When cubic SrTiO3 in Pm-3m (-4.5% biaxial strain in the (111) plane) is calculated with PBE, the CBM effective mass is 0.51 m_e. As measured, SrTiO3 (Pm-3m) has an electron mass of 1.5 mₑ (a cyclotron mass, at a low temperature, by quantum oscillations, on electron-doped single crystals). When CsBiF6 (caesium hexafluorobismuthate) in R-3, No. 148 is calculated with PBE (remark: doubtful: the differences between the cells may be largely numerical noise or rounding), the CBM effective mass is 1.34 m_e.